| Crystal | Symmetry | System | expt. | Method | Remark | Result |
|---|---|---|---|---|---|---|
| GaSn2Zr5 | I4/mcm | - | - | DFT (PBEsol) | - | enthalpy of formation -0.6 eV per atom |
| 4H-SZn | P63mc | - | band gap = 3.85 eV (4H) | LDA (VWN) | - | calculated bandgap energy 1.8 eV |
| kesterite-type Cu2GeS4Zn | - | - | band gap = 2.25 eV (single crystal, spectroscopic ellipsometry at room temperature) | HSE06 hybrid DFT | - | calculated minimum direct energy gap 1.954 eV; median optical transition energy 6.360 eV |
| Bi3Ga4Sb | R3m | - | - | r2SCAN meta-GGA | - | crystallographic density Dx 6.836 g/cm3; mean NN distance 2.713 Å; unit-cell edge length a 4.452 Å; length of lattice vector c 43.63 Å; mean distance between the antimony site and the 4 closest atoms 2.694 Å |
| Al2LaO6Y | R32 | - | - | DFT (PBEsol) | - | CBM effective mass 1.32 m_e |
| LuO3Y | Pnma | - | - | PBE0 | - | calculated bandgap energy 6.8 eV |
| BaCo2Si | P63/mmc | under biaxial strain of -3.6% in the (0001) plane, other dimensions fixed | - | PET-OMat-S (machine-learned potential) | - | elastic strain energy 36.84 meV/atom; average in-plane stress (tensile positive) -8.678 GPa |
| Al5CoFe4 | P4/mmm | - | - | WC | doubtful | density of states within about 0.2 eV of the Fermi energy 1.028 states/eV per atom; max. atomic spin moment ms 0.618 Bohr magnetons |
| Xe | Fmmm | - | - | rVV10 | - | atomic volume 60 Å^3/atom |
| NbSn2PtTe7Se | Pm | -2.25% uniaxial strain along [001] | - | HSE06 hybrid DFT | - | density of states within about 0.4 eV of the Fermi energy 0.333 states/eV per atom |
| LaMgPS | R-3m | - | - | DFT (PBEsol) | - | incompressibility 65 GPa |
| HI2Lu | P63/mmc | in the unit cell of LaHI2 | - | r2SCAN+D3(BJ) | - | hole effective mass mh* harmonically averaged over directions 1.675 m_e |
| Be8Ta3Ti | Fmmm | - | - | HSE06 hybrid DFT | - | elastic-constant Debye temperature TD 636.7 K |
| HfCoGe | Pnma | +3% biaxial strain in the (010) plane | - | r2SCAN meta-GGA | - | atomic volume 15 Å^3/atom |
| Ni3Pt4Ru | I4/mmm | - | - | r2SCAN+SOC | - | net spin moment 0.6 Bohr magnetons per atom |
| BGa2Mn2Y2 | C2/m | (100)-plane biaxial strain: +1% | - | HSE06 hybrid DFT | - | calculated bandgap energy 0.0 eV |
| AlRu6Ti5 | Immm | - | - | r2SCAN meta-GGA | - | atomic volume 14 Å^3/atom |
| MoNiRu8Ta2 | P3m1 | - | - | r2SCAN meta-GGA | - | enthalpy of formation 0.1 eV per atom |
| C3H6N8 | P-1 | (001)-plane biaxial strain: +1% | unstrained C3H6N8 (P-1): volume = 8.57 Å³/atom (150 K, diffraction) | PET-OMat-S+D3(BJ) (machine-learned potential) | - | atomic volume 9 Å^3/atom |
| Mg2ZrPbO6 | R3 | - | - | DFT-LDA | doubtful: it includes the strain energy of another functional's geometry | enthalpy of formation -2.7 eV per atom |
| Au7Cu2In2 | Immm | - | - | DFT (PBEsol) | - | atomic volume 17 Å^3/atom |
| BiO6OsSr2 | R-3 | - | - | DFT (PBEsol) | - | density of states within about 0.2 eV of the Fermi energy 0.140 states/eV per atom; spin polarization ratio near the Fermi energy 33.72 %; max. atomic spin moment ms 1.956 Bohr magnetons |
| AlCeNi | P-62m | - | - | DFT (PBEsol) | - | atomic volume 18 Å^3/atom |
| N | C2221 | P = 0.5 GPa | N2 (solid) at ambient pressure: refractive index = 1.22 (4 K) | r2SCAN+D3(BJ) | - | strong-absorption onset (α = 10 μm⁻¹) 8.376 eV; power reflection coefficient at 589 nm 3.375 %; real refractive index (589 nm) 1.450; extinction coefficient κ (λ = 589 nm) 0.000; real refractive index (193 nm) 1.603; extinction coefficient κ (λ = 193 nm) 0.000 |